* vanadium gallium fluoride VGaF₃ (Pm3̄m), (001) plane strained biaxially by -1%: r2SCAN+rVV10 max. atomic spin moment m_s 2.342 μ_B, energy relative to the unstrained structure 1.802 meV/atom, direction-averaged in-plane stress σ_ip (positive for tension) -2.148 GPa
* potassium ruthenium oxide KRuO₃ (P2₁/c), (001) plane strained biaxially by +1%: optPBE-vdW max. atomic spin moment m_s 0.612 μ_B
* yttrium titanium fluoride YTiF₆ (Fm3̄m), (110) plane strained biaxially by +1%: r2SCAN-L max. atomic spin moment m_s 0.893 μ_B
* molysite (FeCl3) (R-3): r2SCAN+rVV10 (remark: not the ground state) max. atomic spin moment m_s 3.989 μ_B [experimental value: ordered moment = 4.3 μB (for Fe, 4.2 K, neutron diffraction)]
* scandium manganese titanium oxide Sc₂MnTiO₆ (R3): BEEF-vdW max. atomic spin moment m_s 4.376 μ_B
* nickel titanium oxide NiTiO₃ (R32), (0001) plane strained biaxially by -4.5%: r2SCAN (remark: not the ground state) max. atomic spin moment m_s 1.600 μ_B, energy relative to the unstrained structure 46.62 meV/atom, direction-averaged in-plane stress σ_ip (positive for tension) -16.73 GPa [experimental value: unstrained NiTiO3 (R-3): ordered moment = 2.25 μB (for Ni)]
* cesium rhodium nickel sulfide Cs₂Rh₂NiS₄ (Fmmm): SCAN+rVV10 max. atomic spin moment m_s 0.711 μ_B
* barium lanthanum cobalt oxide Ba₂LaCoO₆ (Fm3̄m), (001) plane strained biaxially by +1%: HSE06 max. atomic spin moment m_s 1.985 μ_B
* Na₂BaMnP₂O₈ (P3̄m1): PBEsol max. atomic spin moment m_s 4.481 μ_B
* sodium gold cobalt oxide Na₂AuCoO₄ (Pm): PBEsol+U max. atomic spin moment m_s 1.668 μ_B
* Cs₂MoBr₅I (I4mm): HSE06 max. atomic spin moment m_s 1.756 μ_B
* Mn₂GeCl₆ (P3̄1m): LDA max. atomic spin moment m_s 4.246 μ_B, spin-orbit-induced magnetic anisotropy energy (positive for an easy axis) 0.007 meV/atom, K_u 0.051 MJ/m³, orbital magnetic moment of the most magnetic element 0.008 μ_B
* ordered VZrS₂.₅Se₁.₅ (Pm): HSE06+D3(BJ) max. atomic spin moment m_s 1.606 μ_B
* AgTlCoCl4 (I-4), spins up-up-down: PBEsol+U max. atomic spin moment m_s 2.540 μ_B, energy referenced to the solution from a parallel initial spin alignment 0.312 meV per Co atom
* sodium uranium oxide Na₂UO₃ (C2/m): r2SCAN+SOC max. atomic spin moment m_s 1.923 μ_B, maximum absolute site-resolved orbital moment m_orb 1.003 μ_B
* intermetallic Co₂Pt (Cmcm), ↑↓↑↓ spin order: LDA max. atomic spin moment m_s 0.803 μ_B, energy referenced to the solution from a parallel initial spin alignment 230.6 meV per Co atom
* Cs4IrS4 (C2/m), -1.5% uniaxial strain along [100]: HLE17 (remark: not the ground state) max. atomic spin moment m_s 1.436 μ_B
* U₂O₂Cl₅ (Cmmm): LDA+U max. atomic spin moment m_s 1.214 μ_B
* NdS2 (P21/c): HSE06 max. atomic spin moment m_s 2.843 μ_B
* GdNbO4 (C2/c), +2% biaxial strain in the (001) plane: r2SCAN max. atomic spin moment m_s 6.939 μ_B, energy relative to the unstrained structure 4.284 meV/atom, direction-averaged in-plane stress σ_ip (positive for tension) 2.337 GPa
* manganese aluminum titanium oxide MnAl₂TiO₆ (R3), (0001) plane strained biaxially by -1%: PBEsol+SOC (remark: not the ground state) max. atomic spin moment m_s 4.339 μ_B, maximum absolute site-resolved orbital moment m_orb 0.002 μ_B
* nickel tantalum oxide NiTa₂O₆ (Cmmm): HSE06 (remark: not the ground state) max. atomic spin moment m_s 1.731 μ_B, median optical transition energy 8.743 eV [experimental value: NiTa2O6 (P42/mnm): ordered moment = 1.6 μB (for Ni, 1.5 K, neutron powder diffraction)]
* calcium magnesium rhodium oxide Ca₂MgRhO₆ (R3̄), (0001) plane strained biaxially by -3.6%: r2SCAN (remark: not the ground state) max. atomic spin moment m_s 1.467 μ_B, direction-averaged in-plane stress σ_ip (positive for tension) -11.63 GPa
* titanium vanadium telluride TiV₃Te₈ (R3̄m), 120° magnetic order: LDA max. atomic spin moment m_s 0.000 μ_B